Simulation summary

r2SCAN's bands fitted to HSE06's (with spin-orbit coupling) gives SrBi2Te4 (R-3m) (temperature: 600, bands: hse06, doping: 19) a bandgap of the input band structure (HSE06 with spin-orbit coupling, negative if the bands overlap) of 0.33 eV. r²SCAN gives the (0001) surface of CoLa2Sr (R3m, No. 160) an E_surf of 0.3 J/m^2. r²SCAN predicts that the (110) surface of WMg2O5 (Cmcm, No. 63) has an E_surf of 0.7 J/m^2. r2SCAN+rVV10 gives Mg2HgCdTe4 (I-42m) a magnetic moment per atom of 0.0 μB/atom. r²SCAN gives GaPtNaO4 (Imma, No. 74) a shear elastic modulus of 63 GPa and an elastic modulus (E) of 166 GPa. r²SCAN predicts that the (121) surface of vysotskite (palladium sulfide) has an E_surf of 0.9 J/m^2. r2SCAN+U gives Sr3Co2O6 (C2/c) a magnetic moment per atom of 0.0 μB/atom. Experiment gives Sr3Co2O6 (R-3c) a saturation moment per atom of 0.4091 μB (powder, in a saturating field, SQUID magnetometry). r2SCAN+rVV10 gives the (11-1) surface of Sn2Be2AsP3 (C2, No. 5) an E_surf of 1.1 J/m^2.